Experimentally, Hg3Bi2S2Cl8 (C2/m) has a band gap of 3.26 eV (optical measurement).
Task: estimate the PBEsol+D3(BJ) result for Hg3Bi2S2Cl8 (C2/m).
Answer: calculated bandgap 2.89 eV

Q: What does DFT-PBEsol give for Ru2Co3Ni2 (R3m) (remark: not the ground state)?
A: The calculated bandgap is 0.00 eV.

Task: estimate the DD-r2SCANH result for CdIn2SiO6 (R3) (R3 ordering, 62% unlike pairs).
Answer: calculated bandgap 3.77 eV

Experimentally, La2Te3 (I-43d) has a band gap of 1.4 eV.
Task: estimate the hybrid DFT (HSE06) result for La2Te3 (Fddd).
Answer: calculated bandgap 1.62 eV

Task: estimate the hybrid DFT (HSE06) result for CaRuPb2O6 (R-3) (+4.5% strain along [1-100], no Poisson relaxation).
Answer: calculated bandgap 0.00 eV

Task: estimate the DFT (r2SCAN) result for RhNi6Cu (P4/mmm).
Answer: calculated bandgap 0.00 eV

Task: estimate the HSE06+D3(BJ) result for C12H18Cd2Cl4N6S2 (P-1).
Answer: calculated bandgap 4.27 eV

Q: What does hybrid DFT (HSE06) give for In2Tl2Al3Sb7 (R3m)?
A: The calculated bandgap is 0.00 eV.

Experiment gives unstrained NbB2 (AlB2 type, P6/mmm) a band gap of 0 eV (a metal, no gap).
Task: estimate the optPBE-vdW result for AlB2-type NbB2 (shear strain of +1.5% between the [11-20] and [0001] directions).
Answer: calculated bandgap 0.00 eV

Task: estimate the rVV10 result for C3H5N5 (P2_1/c) (P = 2 GPa).
Answer: calculated bandgap 3.24 eV

Q: What does QSGW give for ordered Ga0.25Al0.75P (Pmm2)?
A: The calculated bandgap is 2.43 eV.

In experiments on NbS2 (P63/mmc) at ambient pressure, the band gap is 0 eV (a metal, no gap).
Q: What does HSE06+D3(BJ) give for 3R-NbS2 (P = 1 GPa)?
A: The calculated bandgap is 0.00 eV.

Task: estimate the MS-B86bl result for NiAuAl4 (P3m1).
Answer: calculated bandgap 0.00 eV

Task: estimate the r2SCAN+D3(BJ) result for BTe3O3F15 (P6_3/m) (+3% biaxial strain in (0001), no Poisson relaxation).
Answer: calculated bandgap 5.03 eV

Q: What does DFT (LDA) give for Zr2CrAg (P4/mmm) (lattice fixed to that of Zr2MoAg)?
A: The calculated bandgap is 0.00 eV.

Task: estimate the DFT (LDA) result for Co5NiGe4 (Pm).
Answer: calculated bandgap 0.00 eV

Q: What does hybrid DFT (HSE06) give for SrTiPb2O6 (F-43m)?
A: The calculated bandgap is 3.41 eV.

Q: What does hybrid DFT (HSE06) give for CaIrPb2 (Cmcm) (-2% biaxial strain in the (001) plane)?
A: The calculated bandgap is 0.00 eV.

Task: estimate the hybrid DFT (HSE06) result for Sn2GeS3 (C2/c) (lattice fixed to that of Sn2GeSe3).
Answer: calculated bandgap 0.40 eV

Task: estimate the HISS result for Co4NiSi5 (P4/m).
Answer: calculated bandgap 0.00 eV

Task: estimate the vdW-DF-cx result for Tl2TeCl4Br2 (I4/mmm) (lattice fixed to that of Cs2TeCl4Br2).
Answer: calculated bandgap 2.01 eV

Q: What does hybrid DFT (HSE06) give for Mg2CuF8 (C2/m)?
A: The calculated bandgap is 1.47 eV.

Q: What does GW (G0W0 from PBEsol) give for C11b Cr2Al (I4/mmm) (at 6 GPa)?
A: The calculated bandgap is 0.00 eV.

Q: What does DFT (LDA) give for CH4N2Se (Pmc2_1)?
A: The calculated bandgap is 2.66 eV.

Q: What does hybrid DFT (HSE06) give for ordered BiInSe1.5Te1.5 (R3m)?
A: The calculated bandgap is 0.82 eV.

Task: estimate the SCAN0 result for NaBaHgBi (F-43m) (under biaxial strain of +1% in the (111) plane).
Answer: calculated bandgap 1.73 eV

Q: What does DFT (r2SCAN) give for Zr2CrMnCo2 (Cmcm) (-1.5% biaxial strain in the (100) plane) (remark: doubtful: it relaxed to a cell whose proportions differ from the given one's by over 8%)?
A: The calculated bandgap is 0.00 eV.

Task: estimate the hybrid DFT (HSE06) result for SrPtGa6 (P4/mmm).
Answer: calculated bandgap 0.00 eV

Q: What does hybrid DFT (HSE06) give for KTlIn2Cl4 (P2/m)?
A: The calculated bandgap is 2.51 eV.

Task: estimate the hybrid DFT (HSE06) result for BiAs3Se6 (P2_1/m) (under biaxial strain of +0.75% in the (001) plane).
Answer: calculated bandgap 0.97 eV

Q: What does DFT-PBEsol give for Fe2CoSn (F-43m)?
A: The calculated bandgap is 0.00 eV.

Task: estimate the hybrid DFT (HSE06) result for Ti2BiSb3 (Fmm2) (under biaxial strain of +1% in the (001) plane).
Answer: calculated bandgap 0.00 eV